Ce3Pt4Ge2Si2 in Immm by HSE06 hybrid DFT (remark: doubtful: the cells may be in different spin or electronic states, so their differences needn't come from the stated change) => magnetic moment 0.31 μB per atom
Ag5F4I in I4/m, +2.25% (001) biaxial strain, out-of-plane dimension fixed by r2SCAN meta-GGA => energy relative to the unstrained cell 6.967 meV/atom, mean in-plane stress, positive in tension 3.116 GPa
RbKMg2BiSb in Amm2 by rMS-RPBEl (remark: doubtful: it includes the strain energy of another functional's geometry) => energy relative to the Imm2 order -0.424 meV/atom
MnFe14Si in Cmmm, uniaxial strain ε = +1.5% along [100] by GGA-PBEsol => lattice constant a 5.644 Å, lattice constant b 7.817 Å, lattice constant c 7.836 Å, density 8.309 g/cm³, mean distance to the nearest neighbour 2.405 Å, shortest distance from Si to its first shell of neighbours 2.410 Å
CoAg2Cu2 in I4/mmm, +2% (001) biaxial strain, out-of-plane dimension fixed by EAM (force field) => energy relative to the unstrained cell 8.467 meV/atom, mean in-plane stress, positive in tension 4.620 GPa
VMo8 in I4/mmm, +1.6% biaxial strain in the (001) plane by GGA-PBEsol => volume 15.4 Å³ per atom
PbHgZnSe3 in P3m1 by HSE06 hybrid DFT => volume 30.3 Å³ per atom
face-centered cubic rhodium, uniaxial strain ε = -1.2% along [111] by revTPSS => volume 13.4 Å³ per atom; vs experiment: unstrained Rh (Fm-3m): volume = 13.75 Å³/atom (diffraction)
LiICl2 in P63/mmc by MACE-MPA-0 (machine-learned potential) => volume 27.6 Å³ per atom
Zr3AlS in Cmcm by r2SCAN meta-GGA => elastic Debye temperature 394.8 K
V2CrMo3Mn6 in I4mm, external pressure of 4.5 GPa by MACE-MPA-0 (machine-learned potential) => volume 12.4 Å³ per atom
Mo3Ru3AgAl in Pmm2 by MACE-MPA-0 (machine-learned potential) => lowest optical phonon at the zone centre (negative if imaginary) 20.13 cm⁻¹